Simulation summary

LiNaO in I4/mmm by DFT (PBE) => calculated density 1.723 g/cc, average nearest-neighbor distance ⟨dNN⟩ 2.030 Å, a 9.721 Å, unit-cell parameter c 3.748 Å, mean Na-site bond distance (CN = 2) 2.180 Å
Co9S8 in Fm-3m, +2% biaxial strain in the (001) plane by r2SCAN meta-GGA => calculated density 5.553 g/cc, average nearest-neighbor distance ⟨dNN⟩ 2.140 Å, minimum distance from S to its nearest neighbors 2.100 Å, d_max from S to its first coordination shell 2.398 Å, ε⊥ (normal to the (001) plane) -1.366 % [observed: unstrained Co9S8 (pentlandite, Fm-3m): density 5.34 g/cm³ (X-ray cell)]
GaSbSTe2 in R3m by PBE+D3(BJ) => calculated density 6.125 g/cc, average nearest-neighbor distance ⟨dNN⟩ 2.794 Å, a 4.002 Å, unit-cell parameter c 28.08 Å, mean Ga-site bond distance (CN = 6) 2.737 Å
BaMoSe4 in I41/a, no. 88 by DFT (PBEsol) => calculated density 4.945 g/cc, average nearest-neighbor distance ⟨dNN⟩ 2.478 Å, a 6.571 Å, unit-cell parameter c 17.09 Å, average Se-site bond length (first coordination sphere) 2.314 Å
Na4PNBr2 in P3m1, no. 156 by DFT (PBE) => calculated density 2.620 g/cc, average nearest-neighbor distance ⟨dNN⟩ 2.576 Å, a 4.174 Å, unit-cell parameter c 12.46 Å, mean Br-site bond distance (CN = 6) 3.025 Å
Mg3CdCo2Te6 in Pm, no. 6 by DFT (PBE) => calculated density 4.649 g/cc, average nearest-neighbor distance ⟨dNN⟩ 2.695 Å, a 7.715 Å, b 4.464 Å, unit-cell parameter c 11.09 Å, angle between the a and c axes of the conventional cell 90.10 degrees
Al3Ta3As8 in P-6, no. 174 by DFT (PBEsol) => calculated density 6.131 g/cc, average nearest-neighbor distance ⟨dNN⟩ 2.457 Å, a 9.993 Å, unit-cell parameter c 3.831 Å, mean Ta-site bond distance (CN = 5) 2.566 Å
Hf3ZrN4 in C2/m, C2/m order with 46% unlike pairs by DFT (PBEsol) => calculated density 12.39 g/cc, average nearest-neighbor distance ⟨dNN⟩ 2.240 Å, a 11.04 Å, b 6.383 Å, unit-cell parameter c 5.512 Å, angle between the a and c axes of the conventional cell 109.5 degrees
In2Si2O7 in Fd-3m by r2SCAN meta-GGA => calculated density 6.298 g/cc, average nearest-neighbor distance ⟨dNN⟩ 1.864 Å, a 9.432 Å, mean Si-site bond distance (CN = 6) 1.797 Å [observed: a = 9.413 Å (powder, X-ray diffraction); In2Si2O7 (C2/m): density 5.112 g/cm³]
FeCoGa2 in P4/mmm, no. 123 by DFT (PBEsol) => calculated density 9.165 g/cc, average nearest-neighbor distance ⟨dNN⟩ 2.462 Å, a 2.845 Å, unit-cell parameter c 5.689 Å, mean Co-site bond distance (CN = 14) 2.629 Å
YGaN2 in P-3m1, no. 164 by DFT (PBEsol) => calculated density 6.520 g/cc, average nearest-neighbor distance ⟨dNN⟩ 2.268 Å, a 3.248 Å, unit-cell parameter c 15.61 Å, mean Ga-site bond distance (CN = 6) 2.214 Å
Mo3ZrNb2N6 in P3m1, no. 156 by r2SCAN meta-GGA => calculated density 8.439 g/cc, average nearest-neighbor distance ⟨dNN⟩ 2.178 Å, a 3.122 Å, unit-cell parameter c 15.13 Å, mean Mo-site bond distance (CN = 6) 2.197 Å
Mg3In2O5F2 in I4/mmm by DFT (PBEsol) => calculated density 4.436 g/cc, average nearest-neighbor distance ⟨dNN⟩ 2.060 Å, a 4.065 Å, unit-cell parameter c 19.05 Å, average Mg-site bond length (first coordination sphere) 2.641 Å
graphite (carbon) in P63/mmc, no. 194 by rev-vdW-DF2 => calculated density 2.291 g/cc, average nearest-neighbor distance ⟨dNN⟩ 1.424 Å, a 2.466 Å, unit-cell parameter c 6.616 Å, smallest separation between any carbon atom and another atom 1.424 Å [observed: density 3.52 g/cm³ (hexagonal diamond (lonsdaleite, 2H), theoretical density from lattice constants), a = 2.46, c = 6.7 Å (hexagonal)]
zirconium monotelluride in F-43m, no. 216 by DFT (PBEsol) => calculated density 5.507 g/cc, average nearest-neighbor distance ⟨dNN⟩ 2.778 Å, a 6.415 Å, smallest separation between any zirconium atom and another atom 2.778 Å
CrVPt2Cd2 in Cm, no. 8 by DFT (PBE) => calculated density 9.916 g/cc, average nearest-neighbor distance ⟨dNN⟩ 2.661 Å, a 7.703 Å, b 4.386 Å, unit-cell parameter c 7.606 Å, angle between the a and c axes of the conventional cell 110.6 degrees
WHfSTe3 in P-3m1, no. 164 by rev-vdW-DF2 => calculated density 8.425 g/cc, average nearest-neighbor distance ⟨dNN⟩ 2.699 Å, a 3.605 Å, unit-cell parameter c 27.22 Å, mean Hf-site bond distance (CN = 6) 2.715 Å
Li2NbSbO6 in R3 by DFT (PBE) => calculated density 4.620 g/cc, average nearest-neighbor distance ⟨dNN⟩ 1.992 Å, a 5.277 Å, unit-cell parameter c 14.51 Å, mean Sb-site bond distance (CN = 6) 2.023 Å
TiTaNb2Ni8 in R3m, no. 160 by r2SCAN meta-GGA => calculated density 9.728 g/cc, average nearest-neighbor distance ⟨dNN⟩ 2.474 Å, a 4.735 Å, unit-cell parameter c 23.32 Å, mean Ni-site bond distance (CN = 6) 2.372 Å
AlBNP in P3m1, no. 156 by rev-vdW-DF2 => calculated density 2.620 g/cc, average nearest-neighbor distance ⟨dNN⟩ 2.039 Å, a 2.586 Å, unit-cell parameter c 9.061 Å, mean P-site bond distance (CN = 9) 2.615 Å
NdLiOS in P4/nmm, no. 129 by DFT (PBEsol) => calculated density 5.183 g/cc, average nearest-neighbor distance ⟨dNN⟩ 2.347 Å, a 3.866 Å, unit-cell parameter c 8.541 Å, mean Li-site bond distance (CN = 8) 2.575 Å
β-brass (ZnCu) in Pm-3m by r2SCAN meta-GGA => calculated density 8.571 g/cc, average nearest-neighbor distance ⟨dNN⟩ 2.532 Å, a 2.923 Å, mean Zn-site bond distance (CN = 8) 2.532 Å [observed: density 8.32 g/cm³ (zhanghengite, calculated from X-ray cell), a = 2.95 Å (β' (β-brass), CsCl type, 298 K)]
cubic caesium lead bromide, +0.75% (001) biaxial strain by DFT-LDA => calculated density 4.904 g/cc, average nearest-neighbor distance ⟨dNN⟩ 3.142 Å, minimum distance from Cs to its nearest neighbors 4.104 Å, d_max from Cs to its first coordination shell 4.122 Å, ε⊥ (normal to the (001) plane) -0.167 % [observed: unstrained CsPbBr3 (orthorhombic, Pnma): density 4.87 g/cm³ (300 K)]
fcc elemental iron by DFT (PBE) (remark: not the ground state) => calculated density 8.770 g/cc, average nearest-neighbor distance ⟨dNN⟩ 2.464 Å, a 3.484 Å, mean Fe-site bond distance (CN = 12) 2.464 Å [observed: density 7.65 g/cm³ (γ, fcc, high-temperature phase), a = 3.64 Å (γ, fcc)]